Simulation summary

At the PBE level, cubic O$_{3}$SrTi [#221] (+1.6% biaxial strain in the (001) plane, other dimensions held) (remark: without LO-TO splitting) shows a highest-frequency Γ mode without LO–TO splitting of 492 cm⁻¹. Experimentally, unstrained O3SrTi (cubic perovskite, Pm-3m) has a highest zone-centre phonon of 544 cm⁻¹ (single crystal, 300 K, infrared ellipsometry).

According to PET-OMat-S (machine-learned potential), Bi2RuFeO6 [R3] (remark: without LO-TO splitting) has a highest-frequency Γ mode without LO–TO splitting of 609 cm⁻¹.

According to optB88-vdW, cubic GaN (remark: without LO-TO splitting) has a highest-frequency Γ mode without LO–TO splitting of 526 cm⁻¹. As measured, it has a highest zone-centre phonon of 552 cm⁻¹.

According to PBEsol, NbP [I41md] (-3% biaxial strain in the (001) plane, other dimensions held) (remark: without LO-TO splitting) has a highest-frequency Γ mode without LO–TO splitting of 416 cm⁻¹. Measurements on unstrained NbP (I41md) find a highest zone-centre phonon of 391 cm⁻¹ (single crystal, Raman at room temperature).

At the SevenNet-l3i5 (machine-learned potential) level, Gd$_{2}$SeTe [#166] (remark: without LO-TO splitting) shows a highest-frequency Γ mode without LO–TO splitting of 165 cm⁻¹.

According to PET-OMat-S (machine-learned potential), GePd$_{2}$Pt$_{2}$Si$_{3}$ [#6] (remark: without LO-TO splitting) has a highest-frequency Γ mode without LO–TO splitting of 374 cm⁻¹.

At the GFN1-xTB (tight binding) level, hexagonal close-packed Ir (remark: without LO-TO splitting) shows a highest-frequency Γ mode without LO–TO splitting of 104 cm⁻¹.

At the PET-OMat-S (machine-learned potential) level, AgSe$_{2}$Tl [#122] (remark: without LO-TO splitting) shows a highest-frequency Γ mode without LO–TO splitting of 162 cm⁻¹.